{"compound": "C3H12GaN", "space_group": "R3m", "system": "at 4 GPa", "method": "rVV10", "remark": "doubtful", "hole mass (harmonic mean over directions) [m_e]": 1.341}
{"compound": "ZrSi5C3Ge3", "space_group": "P3m1, no. 156", "method": "LDA", "remark": "doubtful: it includes the strain energy of another functional's geometry", "energy of formation [eV per atom]": 0.18}
{"compound": "Ba6TiO8", "space_group": "Fm-3m, no. 225", "method": "r²SCAN", "longitudinal speed of sound in a polycrystal [km/s]": 5.057, "transverse speed of sound in a polycrystal [km/s]": 2.794, "elastic Debye temperature [K]": 340.6}
{"compound": "Ti3MoIr4", "space_group": "R-3m, no. 166", "system": "lattice fixed to that of Ti3MoCo4", "method": "r²SCAN", "density of states within about 0.2 eV of the Fermi level [states/eV per atom]": 0.654}
{"compound": "Sr4SnS5", "space_group": "I4/m", "method": "GGA-PBEsol", "hole mass (harmonic mean over directions) [m_e]": 0.357}
{"compound": "C38H22", "space_group": "P21/c, no. 14", "system": "at 1 GPa", "method": "r²SCAN", "hole mass (harmonic mean over directions) [m_e]": 2.624}
{"compound": "LiScBi2O6", "space_group": "R3, no. 146", "method": "GGA-PBEsol", "volume [Å³ per atom]": 13.4}
{"compound": "MgLaNi4", "space_group": "F-43m", "system": "-3% biaxial strain in the (001) plane", "method": "LDA", "density of states within about 0.2 eV of the Fermi level [states/eV per atom]": 0.962}
{"compound": "RuCo8", "space_group": "I4/mmm, no. 139", "method": "MACE-MPA-0 (machine-learned potential)", "elastic constant C44 [GPa]": 141.6, "Poisson's ratio (Hill average)": 0.276, "longitudinal speed of sound in a polycrystal [km/s]": 6.061, "transverse speed of sound in a polycrystal [km/s]": 3.374, "elastic Debye temperature [K]": 498.4}
{"compound": "Na2H4InO4I", "space_group": "P4/nmm, no. 129", "method": "GAM", "calculated smallest direct gap [eV]": 2.868}
{"compound": "NbW2AgAl5", "space_group": "C2, no. 5", "method": "r²SCAN", "shortest distance from Ag to its first shell of neighbours [Å]": 2.475, "longest distance from Ag to its first shell of neighbours [Å]": 3.018}
{"compound": "MgZn2O3", "space_group": "P3m1, no. 156", "method": "DSH", "calculated smallest direct gap [eV]": 4.454, "expt.": "MgZn2O3 (alloy, P63mc): band gap = 3.99 eV (film, optical transmission)"}